DFT results

At the B3LYP level, chalcopyrite AgGaS2 (I-42d) shows a polycrystalline shear modulus G of 23.3 GPa, a polycrystalline elastic modulus E of 61.5 GPa, a ν (polycrystalline) of 0.321, an elastic stiffness constant C11 of 79.6 GPa, an elastic stiffness constant C12 of 46.3 GPa and an elastic stiffness constant C13 of 47.6 GPa. In experiments on AgGaS2 (I-42d), the shear modulus is 19 GPa, the Young's modulus is 52 GPa, the Poisson's ratio is 0.37, the C11 is 87.9 GPa (tetragonal, single crystal, 298 K), the C12 is 58.4 GPa (chalcopyrite, Brillouin scattering) and the C13 is 59.2 GPa (tetragonal, single crystal, 298 K). According to AM05, fluorite europium(II) fluoride has a polycrystalline shear modulus G of 30.7 GPa, a polycrystalline elastic modulus E of 80.3 GPa, a ν (polycrystalline) of 0.309, an elastic stiffness constant C11 of 115 GPa, an elastic stiffness constant C12 of 47.6 GPa and an elastic stiffness constant C13 of 47.6 GPa. Measurements on EuF2 (Fm-3m) find a shear modulus of 30.81 GPa (fluorite, 300 K, Hill average, ultrasonic pulse), a Poisson's ratio of 0.294 (fluorite, 300 K, Hill average, ultrasonic pulse), a C11 of 121.6 GPa (fluorite, single crystal, 77 K, ultrasonic) and a C12 of 50.1 GPa (fluorite, single crystal, 77 K, ultrasonic). According to rVV10, perovskite KNiF3 (Pm-3m) has a polycrystalline shear modulus G of 41.2 GPa, a polycrystalline elastic modulus E of 106 GPa, a ν (polycrystalline) of 0.289, an elastic stiffness constant C11 of 159 GPa, an elastic stiffness constant C12 of 46.4 GPa and an elastic stiffness constant C13 of 46.4 GPa. In experiments on it, the shear modulus is 45.6 GPa (VRH average of elastic constants of Rousseau et al.) and the Poisson's ratio is 0.273 (perovskite, 298 K, Hill average of measured single-crystal constants, ultrasonic pulse). According to r²SCAN+U, manganese tungstate (P2/c) has a polycrystalline shear modulus G of 54.6 GPa, a polycrystalline elastic modulus E of 145 GPa, a ν (polycrystalline) of 0.327, an elastic stiffness constant C11 of 207 GPa, an elastic stiffness constant C12 of 97.7 GPa and an elastic stiffness constant C13 of 110 GPa.